First-principles data

According to AM05+SOC, Sn2Cs4Cl4IBr3 [Amm2] has a calculated direct band gap of 1.348 eV. According to r2SCAN, TiCu2 [Cmmm] has a calculated band gap of 0.00 eV. According to AM05+SOC, TaNi7 [P-6m2] (remark: doubtful: the average over energy may be far from the value at the Fermi level itself, and can even change the other way) has a mean density of states in a window of roughly ±0.2 eV centred on EF of 1.406 states/eV per atom. According to r2SCAN, K2Sb2SSe3 [P1] (pressure: 4 GPa) has a hole conductivity effective mass (directional harmonic mean) of 0.512 m₀. At the PBE0 level, Al2Ga2ZnMgO8 [Imm2] (biaxial ε∥ = -1.5%, (001) plane) shows a calculated direct band gap of 6.251 eV and a median photon energy hν for optical transitions of 14.32 eV. According to vdW-DF-C09, Ta4WCrZr2C8 [P-1] has a calculated band gap of 0.00 eV. According to r²SCAN-L, Co8Ir [I4/mmm] (pressure: 16 GPa) has a magnetic moment per atom of 1.49 μB/atom. According to HSE06, AlGaN2 [P3m1] (+2.4% uniaxial strain along [11-20]) has a calculated direct band gap of 3.635 eV and a hole conductivity effective mass (directional harmonic mean) of 0.645 m₀. According to HSE12, BaCo2Si [P63/mmc] has a mean density of states in a window of roughly ±0.2 eV centred on EF of 0.239 states/eV per atom, a near-EF spin polarization of -9.72 % and a highest spin moment of any atom of 1.980 μ_B. According to PBEsol+DMFT, VRb3SeTe3 [R3m] has a max. long-lived d moment (PM state) of 0.009 μ_B and a largest instantaneous d-shell magnetic moment of 1.777 μ_B. At the r²SCAN-L level, tetragonal dichromium boride shows an average volume per atom of 9.2 Å³ per atom. Measurements on it find a volume of 9.67 Å³/atom (diffraction). At the r2SCAN level, ScB12 [Fm-3m] shows a mean density of states in a window of roughly ±0.4 eV centred on EF of 0.077 states/eV per atom. At the LDA level, CuPS3 [P42/mnm] (pressure: 4 GPa) shows a hole conductivity effective mass (directional harmonic mean) of 1.165 m₀. According to HSE06+D3, Al4Ga4Se7S [P3m1] (biaxial ε∥ = +3%, (0001) plane) has a calculated band gap of 1.31 eV. According to PBEsol, V3WO8 [P2/m] (applied [010]–[001] shear of +3.6%) has a mean density of states in a window of roughly ±0.4 eV centred on EF of 0.484 states/eV per atom, a near-EF spin polarization of 63.01 %, a highest spin moment of any atom of 1.334 μ_B, an elastic strain energy of 5.124 meV atom⁻¹ and a σ_shear of 4.510 GPa. According to r²SCAN+rVV10, RuPt9Mg2 [P4/mmm] has a mean density of states in a window of roughly ±0.4 eV centred on EF of 0.908 states/eV per atom. At the PBEsol level, SnCuPd2 [P4/mmm] (pressure: 6 GPa) (remark: without LO-TO splitting) shows a maximum zone-center phonon frequency (no LO-TO splitting) of 226 cm^-1. At the HSE06 level, Cu2K4AsSb [Amm2] (under uniaxial strain of -2% in the [100] direction) shows an electron effective mass of 0.30 m₀. At the r²SCAN+rVV10 level, CoMoWTi [Imm2] (cell parameters taken from TiNbMoCo) shows a magnetic moment per atom of 0.40 μB/atom. At the CHGNet 0.3.0 (machine-learned potential) level, beta1-AlCu3 (under uniaxial strain of +1% in the [111] direction) shows an elastic strain energy of 0.562 meV atom⁻¹ and a stress along the uniaxial loading direction (positive for tension) of 1.482 GPa. At the PBEsol+SOC level, MnLiCs2H6 [P-3m1] shows a magnetic moment per atom of 0.20 μB/atom. According to PBEsol, indium monoantimonide-I (biaxial ε∥ = +1.6%, (110) plane) has an average volume per atom of 35.0 Å³ per atom. Experimentally, unstrained InSb (F-43m) has a volume of 33.98 Å³/atom (diffraction). At the GFN1-xTB (tight binding) level, HgPb3Te4 [P-1] (chemically ordered, P-1) (remark: doubtful) shows an elastic Debye temperature θD of 224.3 K. According to PBEsol, In3MgIr [Pm-3m] has a frequency of the lowest Γ-point optical mode (negative values denote imaginary frequencies) of 45.58 cm^-1.